Calculated properties

- NaZnAs (P4/nmm): r2SCAN+rVV10, from the elastic constants longitudinal sound speed of a polycrystal 4.22 km/s, shear sound speed of a polycrystal 2.42 km/s, Debye temperature from the elastic constants 292 K
- Zr6CuIn2 (P-62m): r2SCAN formation energy -0.23 eV per atom
- TlLaZrS₆ (Pmmm): r2SCAN+rVV10 magnetic moment 0.00 μB per atom
- Cs3Sn2Cl7 (Fmm2): r2SCAN+rVV10 magnetic moment 0.00 μB per atom
- LaTcAsO (P4/nmm): r2SCAN largest atomic moment 0.83 μB, magnetisation 0.14 T, size of the spin polarisation at Fermi level 13 %, lead of parallel spins over the best other order 17 meV per magnetic atom
- Heusler Ni₂NbSn: r2SCAN computed band gap 0.00 eV; vs lab value: band gap 0 eV (Heusler, a metal, no gap)
- Ac₂NiCoO₆ (I4/m): r2SCAN+U volume 12.2 Å³ per atom
- TaO₂F (P2₁/c): r2SCAN+rVV10 formation energy -3.24 eV per atom
- Na₂MgGeS₄ (I-4): r2SCAN energy above competing phases 19 meV/atom
- ordered Mg₀.₅Hg₁.₅Zr (P4/mmm): r2SCAN magnetic moment 0.00 μB per atom
- LiCrVF₆ (P4₂nm): PBE magnetic moment 0.67 μB per atom
- Nb₃I₈ (P3m1): r2SCAN+D4 largest atomic moment 0.20 μB, magnetisation 0.00 T, lead of parallel spins over the best other order -3 meV per magnetic atom
- Na₂ZnAc₂S₅ (P3m1): r2SCAN+rVV10 magnetic moment 0.00 μB per atom
- HBO₂ (Cc): r2SCAN0 computed band gap 10.04 eV
- CsCuCl₃ (I4/mmm): r2SCAN+rVV10 volume 25.1 Å³ per atom; vs lab value: CsCuCl3 (P6122): volume 26.94 Å³/atom (diffraction)
- Li₂Au₂In (P4₁2₁2): r2SCAN volume 16.5 Å³ per atom
- ZnMnCrO4 (C2/c): r2SCAN density 5.37 g/cm³, energy above competing phases 11 meV/atom, cohesive energy 4.92 eV/atom; vs lab value: ZnMnCrO4 (I41/amd): density 5180 kg/m³
- Pm₆O₈(O₂) (C2/m): r2SCAN (remark: 4f moments left out) magnetic moment 0.00 μB per atom
- RhAsSe (Pca2₁): r2SCAN density 8.02 g/cm³, energy above competing phases -131 meV/atom, cohesive energy 4.29 eV/atom; vs lab value: RhAsSe (pyrite type, Pa-3): density 8.16 g/cm³ (298 K, X-ray density)
- CaPb₂IrO₆ (P2₁/c): r2SCAN density 8.84 g/cm³, energy above competing phases 34 meV/atom, cohesive energy 4.71 eV/atom, states at Fermi level 0.04 per eV per atom
- CrTi₂O₅ (Cmcm): r2SCAN+U computed band gap 0.57 eV
- Rh2O3(II)-type Cr₂O₃: r2SCAN+U computed least direct gap 3.04 eV; vs lab value: Cr2O3 (corundum, R-3c): smallest direct gap 3.2 eV (film, 300 K, UV-Vis-IR absorption)
- Mn₄CrS₅ (C222₁): r2SCAN+rVV10 volume 20.7 Å³ per atom
- CHCl₃ (Pnma): r2SCAN+D4 volume 20.1 Å³ per atom; vs lab value: volume 20.42 Å³/atom (120 K, diffraction)
- CaCd(CO₃)₂ (R32): r2SCAN electronic permittivity by r2SCAN 2.84
- Ti₃HgN (Pm-3m): PBEsol computed band gap 0.00 eV
- LiRhTl₂ (P4/mmm): r2SCAN volume 18.7 Å³ per atom
- BaIn₂Se₄ (Cccm): PBE density 4.93 g/cm³, energy above competing phases 8 meV/atom, cohesive energy 3.47 eV/atom
- KMoCl3 (C2/c): r2SCAN+U density 2.75 g/cm³, energy above competing phases 125 meV/atom
- Be₄Cl₃F₅ (P1): HSE06 computed band gap 8.02 eV
- ThNI (P4/nmm): r2SCAN+rVV10 formation energy -2.06 eV per atom
- FeSi₂S₅ (C222₁): r2SCAN largest atomic moment 3.20 μB, magnetisation 0.00 T, lead of parallel spins over the best other order -144 meV per magnetic atom